DFT results

According to OFR2, tetragonal Ba2Fe2OSe2F2 (I4/mmm, no. 139) (remark: doubtful: it includes the strain energy of another functional's geometry) has a formation energy of -2.09 eV/atom.
According to HSE06, monoclinic CoCu11 (C2/m, no. 12) has a formation energy of 0.00 eV/atom.
According to PET-MAD-S 1.6 (machine-learned potential), CdZnSe2 (Pna21) has a formation energy of -0.81 eV/atom.
At the SevenNet-l3i5 (machine-learned potential) level, Zn3HgSe4 (Pmm2) shows a formation energy of -0.57 eV/atom.
At the PBEsol level, monoclinic RbCuAg2Se2 (C2/m, no. 12) shows a formation energy of -0.37 eV/atom.
According to PBEsol, CeVO4 (I41/a) has a formation energy of -2.96 eV/atom.
At the PET-OMat-S (machine-learned potential) level, hexagonal TiCoGe (P-62m, no. 189) shows a formation energy of -0.60 eV/atom.
According to rev-vdW-DF2, NbAg3 (Pm-3m) (remark: doubtful: it includes the strain energy of another functional's geometry) has a formation energy of 0.56 eV/atom.
At the HSE06 level, V6WSi (Pm-3) shows a formation energy of -0.26 eV/atom.
According to r2SCAN, rhombohedral Pb3Zn2Te5 (R-3m, no. 166) has a formation energy of -0.36 eV/atom.
At the RPA@r²SCAN level, rhombohedral TiCuB (R3m, no. 160) shows a formation energy of -0.43 eV/atom.
According to PET-MAD-S 1.6 (machine-learned potential), cubic potassium hexafluoropalladate(IV) (Fm-3m, no. 225) has a formation energy of -2.35 eV/atom. As measured, K2PdF6 (phase not stated) has a formation enthalpy of -2040 kJ/mol (298 K).
At the PET-OMat-S (machine-learned potential) level, Zn2Cd2S2SeTe (Aem2) shows a formation energy of -0.61 eV/atom.
At the PBEsol level, tetragonal Cd5Se4Te (I4/mmm, no. 139) shows a formation energy of -0.41 eV/atom.
According to r2SCAN, PbGe3S4 (Pmmm) (remark: doubtful: it includes the strain energy of another functional's geometry) has a formation energy of -0.25 eV/atom.
According to PBEsol, monoclinic Pb5SiC4 (Cm, no. 8) has a formation energy of 0.74 eV/atom.
According to SevenNet-l3i5 (machine-learned potential), Al2HfVN4 (R3m) has a formation energy of -1.25 eV/atom.
At the r²SCAN+D3(BJ) level, triclinic C24H15F6O8NS8 (P-1, no. 2) shows a formation energy of -0.27 eV/atom.
At the TM level, rhombohedral RuAuF6 (R-3, no. 148) (remark: doubtful: it includes the strain energy of another functional's geometry) shows a formation energy of -1.40 eV/atom.
According to BLYP, B2 MgY (Pm-3m) has a formation energy of -0.10 eV/atom. In the lab, it shows a formation enthalpy of -25.3 kJ/mol (by calorimetry).
At the PBEsol level, Fe5CoPt6 (Immm) shows a formation energy of -0.19 eV/atom.
According to SevenNet-0 (machine-learned potential), hexagonal Cs5KAs2 (P-6m2, no. 187) has a formation energy of -0.29 eV/atom.
At the PBEsol level, tetragonal TaRh (P4/nmm, no. 129) shows a formation energy of -0.40 eV/atom.
According to MACE-MPA-0 (machine-learned potential), orthorhombic SnSTe (I212121, no. 24) has a formation energy of -0.20 eV/atom.
According to r2SCAN, tetragonal TiIr2Ni (I-4m2, no. 119) has a formation energy of -0.55 eV/atom.
At the MACE-MPA-0 (machine-learned potential) level, BaRh3Cu2 (P6/mmm) shows a formation energy of -0.03 eV/atom.
According to MACE-MPA-0 (machine-learned potential), orthorhombic cesium tin triiodide (Cmcm, no. 63) has a formation energy of -1.10 eV/atom.
According to r2SCAN, tetragonal LuBiO4 (I41/amd, no. 141) has a formation energy of -2.01 eV/atom.
At the PBEsol level, monoclinic Zn6S5Te (C2, no. 5) shows a formation energy of -0.73 eV/atom.
At the PET-MAD-S 1.6 (machine-learned potential) level, monoclinic Sn2H2Cl4 (P21/c, no. 14) (remark: doubtful: it includes the strain energy of another functional's geometry) shows a formation energy of -0.62 eV/atom.
According to r2SCAN, monoclinic SnSiO3 (P2/c, no. 13) has a formation energy of -2.34 eV/atom.
At the PET-OMat-S (machine-learned potential) level, rhombohedral LaPt4ZnGa2 (R-3m, no. 166) shows a formation energy of -0.79 eV/atom.